Calculated properties

Crystal & Space group & Case & Method & Remark & Result & measured \\
\hline
In₅Ga₂P₇ & R3m & - & GGA-PBEsol & - & enthalpy of formation -0.24 eV/atom & - \\
Sr₂OI₂ & Ibam & -1% equibiaxial strain in (100) & SCAN+rVV10 & - & strain energy per atom 0.945 meV/atom; average in-plane normal stress (+ tensile, − compressive) -0.458 GPa & - \\
SnPbGe₄S₂Te₄ & Cm & +3% biaxial (001) strain at constant perpendicular cell length & r²SCAN & without LO-TO splitting & highest Γ-point phonon frequency 217 cm⁻¹ & - \\
delafossite CuGaO2 & R-3m & - & RPA@r2SCAN & - & enthalpy of formation -1.58 eV/atom & - \\
VNi₂Zn & P4/mmm & - & LDA & doubtful: it includes the strain energy of another functional's geometry & enthalpy of formation -0.26 eV/atom & - \\
LiSrSb & P-6m2 & - & r²SCAN & - & conduction-band effective mass 0.61 m₀ & - \\
MgCdO₂ & R-3m & - & LAK & - & computed Eg 2.08 eV & - \\
titanium diboride (TiB₂) & I4₁/amd & - & vdW-DF3-opt2 & - & computed Eg 0.00 eV & TiB2 (phase not stated): band gap = 0 eV (a metal, no gap) \\
BaMg₂O₃ & Immm & - & GGA-PBEsol & - & cell parameter a 3.569 angstrom; b-axis lattice constant 4.181 angstrom; lattice constant c 10.60 angstrom; crystal density 4.910 g cm⁻³; avg. NN distance rNN 2.153 angstrom & - \\
La2Cu2In & Immm & - & HSE & - & V/N 24.3 Å^3/atom & La2Cu2In (P4/mbm): volume = 24.39 Å³/atom (diffraction) \\
AgCuCdSiSe4 & I-4 & +1.2% uniaxial strain along [110] & r²SCAN & - & lowest ω_opt(Γ) (< 0 if imaginary) 34.35 cm⁻¹ & - \\
CoAlO3 & R-3 & - & GGA-PBEsol & - & enthalpy of formation -2.03 eV/atom & - \\
Sr₂Cd₃O₅ & Immm & lattice fixed to that of Sr₂Zn₃O₅ & HSE & doubtful & computed Eg 0.68 eV & - \\
Ba₂GaSi & Amm2 & - & GGA-PBEsol & - & computed Eg 0.00 eV & - \\
In₃AlAs₃Sb & Pm & - & LDA & - & lowest ω_opt(Γ) (< 0 if imaginary) 33.36 cm⁻¹ & - \\
Gd₃ScN & Pm-3m & - & HSE & - & incompressibility 69 GPa & - \\
TiRhCoZn & F-43m & at 20 gigapascals & r²SCAN & - & crystal density 9.593 g cm⁻³; avg. NN distance rNN 2.491 angstrom; ⟨dNN⟩ (Ti site, 12-fold coordination) 2.620 angstrom & - \\
Sc₃NiCu₂ & Cmmm & - & LDA & doubtful: it includes the strain energy of another functional's geometry & enthalpy of formation -0.30 eV/atom & - \\
Y₂In₂S & R-3m & +1% equibiaxial strain in (0001) & r²SCAN & without LO-TO splitting & highest Γ-point phonon frequency 309 cm⁻¹ & - \\
AgH₄MoNO₄ & I-4 & - & rVV10 & - & V/N 13.1 Å^3/atom & - \\
Hf₃TaN₄ & P4/mmm & - & rev-vdW-DF2 & - & V/N 11.2 Å^3/atom & - \\
V₄PtZn & P4/mmm & - & HSE & - & enthalpy of formation -0.22 eV/atom & - \\
LaCuSnS3 & P21/m & -2% biaxial strain in the (001) plane & GGA-PBEsol & - & strain energy per atom 3.589 meV/atom; average in-plane normal stress (+ tensile, − compressive) -1.302 GPa & - \\
Ga₂NAs & P3m1 & -0.5% equibiaxial strain in (0001) & r²SCAN & - & ρ(300 K) 42.0 micro-ohm cm & - \\